crystal	symmetry	case	theory	remark	result	measured
SbGaSe2Te	R3m	at 2 GPa	rev-vdW-DF2	-	volume 24.8 A^3/atom	-
LiIrS2	#164	-	MACE-MPA-0+D3(BJ) (machine-learned potential)	without LO-TO splitting	highest Γ-point phonon frequency 332 cm^-1	-
Ga2Al4AsBi5	#156	+2% biaxial strain parallel to (11-20), zero out-of-plane strain	r²SCAN	-	strain energy per atom 7.952 meV atom⁻¹; half-trace of the in-plane stress tensor (compression negative) 2.078 GPa	-
In3N2P	#36	-	r²SCAN	-	calculated minimum direct band gap 0.441 eV	-
Zr5O8	#166	-	MACE-MPA-0 (machine-learned potential)	doubtful: it relaxed to a cell whose proportions differ from the given one's by over 8%	volume 14.0 A^3/atom	-
stannite Cu2HgSnSe4	I-42m	-1% biaxial strain in the (001) plane	r²SCAN	-	volume 24.5 A^3/atom	unstrained Cu2HgSnSe4 (I-42m): volume 24.25 Å³/atom (diffraction)
GaAl3N3As	#156	-	HSE	doubtful: it includes the strain energy of another functional's geometry	formation energy -0.75 eV atom⁻¹	-
Sn5C4O	#71	-	GGA-PBEsol	-	lowest zone-center optical phonon frequency (negative if imaginary) -102.3 cm^-1	-
RbHg4Bi3	#123	-	r2SCAN+D3(BJ)	doubtful: it includes the strain energy of another functional's geometry	formation energy -0.08 eV atom⁻¹	-
TiReS3Se	#160	-	rVV10	-	formation energy -0.78 eV atom⁻¹	-
SrAuGe2	#63	-1% (001) biaxial strain	r²SCAN	-	unit cell dimension a 4.542 Å; lattice constant b 18.32 Å; unit cell dimension c 4.394 Å; crystallographic density D_x 7.810 g/cm3; average nearest-neighbor distance 2.767 Å; shortest Ge–neighbor distance in the first coordination shell 2.527 Å	-
GdIn2	P6/mmm	-	r²SCAN	-	net magnetization 2.42 μB per atom	-
TaV2Ni6Hg3	#65	lattice fixed to that of TaV2Ni6Zn3	r2SCAN+rVV10	-	N(E) within ~0.4 eV of E_F 0.642 states/eV per atom	-
ErRu2GaC	#63	-	HSE12s	doubtful: the cells may be in different spin or electronic states, so their differences needn't come from the stated change	N(E) within ~0.2 eV of E_F 0.433 states/eV per atom	-
MgZn6S6Se	#160	-	HSE	-	calculated band gap 2.75 eV	-
Co2Cu2Ni3	#8	-	EAM (force field)	-	shear modulus (VRH average) 73.63 GPa; VRH-averaged elastic modulus E 192.4 GPa; Poisson's ratio (Voigt–Reuss–Hill average) 0.306; longitudinal wave velocity of the polycrystalline aggregate 5.440 km/s; speed of sound (shear waves, polycrystal) 2.875 km/s; Θ_D (elastic) 427.5 K	-
ScPt6Ag	#123	+0.8% (001) biaxial strain	HSE	-	N(E) within ~0.2 eV of E_F 0.770 states/eV per atom; strain energy per atom 1.862 meV atom⁻¹; half-trace of the in-plane stress tensor (compression negative) 1.971 GPa	-
InSbS2	#12	-	PET-OMat-S (machine-learned potential)	-	compression modulus 32 GPa	-
K2TlAs	#38	-	r²SCAN	doubtful: the gap is so narrow that the bands may be crossed or inverted	calculated band gap 0.14 eV	-
BeZn3TeS3	R3m	-	PET-MAD-S 1.6 (machine-learned potential)	-	volume 20.2 A^3/atom	-
HfMn2Ni9	P4/mmm	+0.75% uniaxial strain along [100]	r2SCAN+rVV10	-	net magnetization 0.94 μB per atom	-
SnPt2S2Se4	#164	-	HSE06+D3(BJ)	-	calculated minimum direct band gap 1.420 eV	-
CuInTe2	Pmn21	-	GGA-PBEsol	-	volume 29.7 A^3/atom	CuInTe2 (I-42d): volume 29.33 Å³/atom (diffraction)
Li6Si	#166	-	HSE	-	N(E) within ~0.2 eV of E_F 0.200 states/eV per atom	-